With SevenNet-l3i5 (machine-learned potential), we obtain for ScTiPt (P-62m) a volume of 18.9 A^3/atom.
Calculations on ZnCd3Se4 (Amm2) with Stillinger-Weber (force field) yield a volume of 28.9 A^3/atom.
Calculations on Hf5NbFe4 (P4/mmm) with PET-OMat-S (machine-learned potential) yield a volume of 16.4 A^3/atom.
Calculations on TiMn2Cd (P4/mmm) with PET-OMat-S (machine-learned potential) yield a volume of 15.3 A^3/atom.
Calculations on Mg3Y2Au2 (Cmmm) with HISS+SOC yield a volume of 24.2 A^3/atom.
With GGA-PBEsol, we obtain for InGa6P4Sb3 (Cm) a volume of 24.1 A^3/atom.
Calculations on orthorhombic antiperovskite Ca3SiO (Pnma) with MACE-MPA-0 (machine-learned potential) yield a volume of 21.5 A^3/atom. In the lab, it shows a volume of 20.98 Å³/atom (diffraction).
Calculations on MgS (I-43m) with DFT-LDA yield a volume of 27.5 A^3/atom. As measured, MgS (Fm-3m) has a volume of 17.61 Å³/atom (diffraction).
Calculations on LaNi2GeSb (P4/nmm) with SevenNet-l3i5 (machine-learned potential) yield a volume of 18.9 A^3/atom.
Calculations on Ag4Cu2AsPSe8 (C2) with PET-OMat-S+D3(BJ) (machine-learned potential) yield a volume of 23.3 A^3/atom.
With MEAM (force field), we obtain for Co7Pt6 (R-3m) a volume of 12.5 A^3/atom.
Calculations on AuCu2In4 (C2/m) with r²SCAN yield a volume of 20.6 A^3/atom.